DFT (PBEsol) run on SrF2 in Pnma, (001) surface, 3.7 Å film finished: theoretical E_g = 7.01 eV
DFT (PBEsol) run on Li2SeO4 in Cmcm finished: theoretical E_g = 3.48 eV
LDA+SOC run on 1T-tantalum disulfide in #164, ultrathin sheet, thickness of 4 layers finished: theoretical E_g = 0.00 eV
optB88-vdW run on CoNi2, (0001) film, about 12 Å thick ({111} on the underlying cubic axes), with Cu for the outermost Ni finished: theoretical E_g = 0.00 eV
HSE06@PBE run on antifluorite potassium hexachloroplatinate(111) surface, 5.8 Å slab finished: theoretical E_g = 3.55 eV
DFT (PBEsol) run on MnTe in Fm-3m, (110) surface, 9.9 Å film (remark: not the ground state) finished: theoretical E_g = 0.00 eV [observed: bulk MnTe (NiAs type, P63/mmc): band gap = 1.27 eV]
r2SCAN meta-GGA run on ZrTiCl8 in P2 finished: theoretical E_g = 2.83 eV
revPBE run on PdPtSi2 in #31 finished: theoretical E_g = 0.00 eV
r2SCAN meta-GGA run on HfZrW4 in F-43m finished: theoretical E_g = 0.00 eV
DFT (PBE) run on Ru2NiSi6(100) surface in #71, 7.7 Å slab finished: theoretical E_g = 0.00 eV
PW91 run on ordered Sn0.375Si0.125Ge0.5 in #215 finished: theoretical E_g = 0.00 eV
DFT (PBEsol) run on ordered Zr0.5Ti0.5Si(100) surface in #31, 7.4 Å slab finished: theoretical E_g = 0.00 eV
DFT-LDA run on titanium aluminide(11-20) surface in #187, 8.6 Å slab finished: theoretical E_g = 0.00 eV [observed: bulk TiAl (P4/mmm): band gap = 0 eV (metallic, no gap)]
HSE06@PBE run on indium monoselenide in #58 (remark: doubtful: the k-points may have missed a band edge, or a crossing of bands) finished: theoretical E_g = 0.97 eV [observed: InSe (R3m): band gap = 1.22 eV (modulated reflectance at room temperature)]
PBE0@PBE run on ferroelectric lithium niobate in #161 finished: theoretical E_g = 6.15 eV [observed: band gap = 4.0 eV (approximate)]
HSE06 hybrid DFT run on vanadyl molybdate in #85, ultrathin sheet, 1-layer slab finished: theoretical E_g = 2.48 eV [observed: bulk VMoO5 (P4/n): optical gap = 0.9 eV (direct allowed extrapolation, lower of two edges, photoacoustic spectroscopy)]
PW91 run on dicopper tin trisulfide(010) surface in #9, 17.5 Å slab finished: theoretical E_g = 0.20 eV
PBE0 run on YSc3AlN5 in Cm finished: theoretical E_g = 1.98 eV
HSE03 run on β-hafnium nitride iodide finished: theoretical E_g = 1.56 eV
AM05 run on CdHfRe2Fe2 in #6 finished: theoretical E_g = 0.00 eV
DFT (PBE) run on ordered AlP0.5Sb0.5(010) surface in #8, 4.1 Å slab finished: theoretical E_g = 1.75 eV
r2SCAN meta-GGA run on HfZrN(100) surface in #65, 7.5 Å slab finished: theoretical E_g = 0.00 eV
LDA+U run on HfTiO4 in P21, (001) surface, 5.1 Å film finished: theoretical E_g = 3.15 eV [observed: HfTiO4 (orthorhombic, Pbcn): optical gap = 3.42 eV (nanostructure, nanocrystalline sputtered film, allowed indirect transition, optical transmission)]
PBE0 run on Ge2Bi2Te5 in #8 (remark: doubtful) finished: theoretical E_g = 1.54 eV
WC+SOC run on TaWS4 in #51, ultrathin sheet, thickness of 2 layers finished: theoretical E_g = 0.00 eV
r2SCAN meta-GGA run on TiNiSi2 in Pmmn, (001) surface, 14.5 Å film finished: theoretical E_g = 0.00 eV
HSE06@PBE run on KTlCl2(10-10) surface in #164, 3.7 Å slab finished: theoretical E_g = 4.26 eV
DFT-LDA run on Ni3Ga2Sb2(110) surface in #12, 7.3 Å slab finished: theoretical E_g = 0.00 eV
r²SCAN+D3(BJ)-ATM run on Mg2SnSiN4 in P21 finished: theoretical E_g = 2.79 eV
DFT (PBE) run on ZrGeSi in C2/c, (001) surface, 11.3 Å film finished: theoretical E_g = 0.00 eV
DFT (PBEsol) run on InGaNAs in P3m1, (11-20) surface, 5.6 Å film finished: theoretical E_g = 0.45 eV
HSE06@PBE run on LuNbO4 in P2/c finished: theoretical E_g = 5.45 eV